At the r2SCAN level, LuB₂C₂ (P4/mbm, #127) shows a formation enthalpy of -0.48 eV per atom.
At the r2SCAN+rVV10 level, LuTaO4 (I41/a) shows a formation enthalpy of -3.57 eV per atom.
At the r2SCAN level, MgZn2-type YRu₂ shows a formation enthalpy of -0.31 eV per atom.
At the PBE level, RbAu₄In₂ (I4/mcm, #140) shows a formation enthalpy of -0.27 eV per atom.
According to r2SCAN+rVV10, Rb₂CuSbCl₆ (Fm3̄m, #225) has a formation enthalpy of -1.50 eV per atom.
At the r2SCAN+U level, Sr₂TiMoO₆ (I4/m, #87) shows a formation enthalpy of -3.04 eV per atom.
At the r2SCAN+rVV10 level, HfWS (P4/nmm) shows a formation enthalpy of -0.94 eV per atom.
According to HSE06, LiCuO2 (C2/m) has a formation enthalpy of -1.06 eV per atom.
According to PBE, Er₃NiPd₂Sn₃ (P6̄2m, #189) has a formation enthalpy of -0.86 eV per atom.
At the rev-vdW-DF2 level, Na₂TeI₆ (R3̄, #148) shows a formation enthalpy of -0.65 eV per atom.
According to PBE, TiS2 (P-3m1) has a formation enthalpy of -1.30 eV per atom. Experimentally, it has a formation enthalpy of -407 kJ/mol, or -1.406 eV/atom (powder, thermochemical tables of Kubaschewski et al.).
At the r2SCAN+rVV10 level, Cs₂NaCrP₂ (Ibam, #72) shows a formation enthalpy of -0.51 eV per atom.
According to r2SCAN+U, Na4Co3FeO8 (R-3m) has a formation enthalpy of -1.54 eV per atom.
At the r2SCAN+rVV10 level, Cr2BrCl5 (Cm) shows a formation enthalpy of -1.51 eV per atom.
At the r2SCAN level, U₂GeN₂ (I4/mmm, #139) shows a formation enthalpy of -1.28 eV per atom.
At the HSE06 level, K₃AgO₂ (P4₂/mcm, #132) shows a formation enthalpy of -0.87 eV per atom.